First-principles data

Q: What does HSE06 give for ordered Ti1.5Zr1.5MoC4 (P3m1)?
A: The V/N is 14.0 Å³ per atom.

Task: estimate the mBEEF result for intermetallic ScZrRuZn (F-43m).
Answer: V/N 17.6 Å³ per atom

Task: estimate the PBEsol result for rubidium radium fluoride (RbRaF6) (Pm-3) (uniaxial strain ε = +2% along [001]).
Answer: V/N 17.4 Å³ per atom

Experiment gives AgSrAs (P63/mmc) a volume of 24.55 Å³/atom (diffraction).
Task: estimate the LDA result for silver strontium arsenide (AgSrAs) (P4/nmm).
Answer: V/N 22.8 Å³ per atom

Q: What does HSE06 give for beryllium copper tin telluride (BeCu2SnTe4) (I-4) (uniaxial strain ε = -2.4% along [100])?
A: The V/N is 27.0 Å³ per atom.

Task: estimate the HISS result for Ag2CdGeTe4 (I-4).
Answer: V/N 32.1 Å³ per atom

Task: estimate the r²SCAN+D3(BJ) result for Se2S (C2) (+2.4% biaxial strain in the (010) plane).
Answer: V/N 26.7 Å³ per atom

Experimentally, unstrained HgSe (F-43m) has a volume of 28.15 Å³/atom (diffraction).
Task: estimate the PBEsol+D3(BJ) result for cinnabar-type HgSe (-1.5% isotropic strain within the (11-20) plane).
Answer: V/N 23.5 Å³ per atom

As measured, unstrained KAuO2 (Pmmm) has a volume of 15.75 Å³/atom (diffraction).
Q: What does PBEsol give for potassium gold oxide (KAuO2) (Cmcm) (+0.75% isotropic strain within the (001) plane)?
A: The V/N is 19.5 Å³ per atom.

Task: estimate the r²SCAN+rVV10 result for full-Heusler TiNi2In.
Answer: V/N 13.8 Å³ per atom

Q: What does vdW-DF3-opt1 give for vanadium telluride (V2Te) (P4/nmm)?
A: The V/N is 17.9 Å³ per atom.

Task: estimate the LDA result for intermetallic Pd2Au2Zn (I4/mmm).
Answer: V/N 14.8 Å³ per atom

Q: What does r2SCAN give for indium bismuth nitride (In4BiN3) (P-43m)?
A: The V/N is 20.1 Å³ per atom.

Task: estimate the r2SCAN result for zirconium niobium arsenide (ZrNbAs) (I4/mmm).
Answer: V/N 18.5 Å³ per atom

Q: What does PET-MAD-S 1.6 (machine-learned potential) give for K2Al2Po3Te (Fmm2)?
A: The V/N is 34.5 Å³ per atom.

Task: estimate the r2SCAN result for potassium lithium arsenide (KLi2As) (R-3m).
Answer: V/N 23.5 Å³ per atom

Q: What does optB88-vdW give for intermetallic W5TaAl2 (P-4m2)?
A: The V/N is 15.9 Å³ per atom.

In experiments on unstrained InP (F-43m), the volume is 25.41 Å³/atom (diffraction).
Task: estimate the PET-OMat-S (machine-learned potential) result for rock-salt InP (uniaxial strain ε = -2.25% along [111]).
Answer: V/N 21.0 Å³ per atom

Q: What does r2SCAN give for intermetallic LaAuGa (Imm2)?
A: The V/N is 23.2 Å³ per atom.

Task: estimate the r²SCAN+D3(BJ)-ATM+SOC result for ScBS3 (C2/m).
Answer: V/N 16.3 Å³ per atom

Task: estimate the PBEsol result for ordered Ge0.625Si0.375 (Cm) (-1% isotropic strain within the (010) plane).
Answer: V/N 21.3 Å³ per atom

Q: What does PBEsol give for ordered AuIn0.5Al0.5SSe (C2)?
A: The V/N is 23.8 Å³ per atom.

Task: estimate the rVV10 result for WVSe3Te (P3m1).
Answer: V/N 22.4 Å³ per atom

Q: What does PET-OMat-S (machine-learned potential) give for SrCdZn (P4/nmm) (remark: doubtful: it relaxed to a cell whose proportions differ from the given one's by over 8%)?
A: The V/N is 27.9 Å³ per atom.